Cu-Al compound CuAl₃ (R3̄m, rhombohedral), (010) face, 7.0-Å-thick slab; r2SCAN; calculated band gap: 0.00 eV
Sn₂Pb₃S₂Se₃ (R3̄m, rhombohedral), (112̄0) face, 6.4-Å-thick slab; PBEsol; calculated band gap: 0.24 eV
beta-Ga₂O₃ (C2/m, monoclinic); HSE06@PBE; calculated band gap: 3.68 eV [expt.: band gap 4.9 eV (direct)]
t-ZrO₂, (100) face, 3.6-Å-thick slab; PBE0@PBE; calculated band gap: 6.22 eV [expt.: bulk ZrO2 (tetragonal, P42/nmc): band gap 5.8 eV]
potassium yttrium sulfide KYS₂ (R3̄m, rhombohedral), (112̄0) face, 8.1-Å-thick slab; SCAN; calculated band gap: 2.90 eV [expt.: KYS2 (R-3m): band gap 4.01 eV (doped, band edge in photoluminescence excitation)]
gold gallium telluride AuGaTe₂ (R3m, rhombohedral), (112̄0) face, 9.1-Å-thick slab; PBEsol; calculated band gap: 0.72 eV
Sn₄PbSeTe₄ (I4mm, tetragonal); r2SCAN+rVV10; calculated band gap: 0.25 eV
Al₆P₂As₃Sb (Cm, monoclinic); PW91; calculated band gap: 1.44 eV
2H-WTe2 (P63/mmc); GLLB-SC; calculated band gap: 1.28 eV [expt.: WTe2 (1T', 6-layer polytype): band gap 0.06 eV (quantum spin Hall monolayer on bilayer graphene/6H-SiC, scanning tunneling spectroscopy)]
ZnGeAsP (I212121); PBE+D3; calculated band gap: 0.63 eV
Sc₃C₂F (P3̄m1, trigonal), (112̄0) face, 5.0-Å-thick slab; HSE06; calculated band gap: 0.91 eV
wurtzite AlN (P63mc); LDA; calculated band gap: 4.35 eV [expt.: band gap 6.2 eV (wurtzite, 298 K)]
L12 SnPd₃, (111) face, 9.2-Å-thick slab; PBE; calculated band gap: 0.00 eV
TiZrGe₂Si₂ (F222, orthorhombic), (110) face, 11.0-Å-thick slab; r2SCAN; calculated band gap: 0.00 eV
Ga4PAsSb2 (Cm), (010) surface, 10.3 Å film; RPBE; calculated band gap: 0.75 eV
A15 V₃Si (Pm3̄n, cubic); LDA; calculated band gap: 0.00 eV [expt.: band gap 0 eV (a metal, no gap)]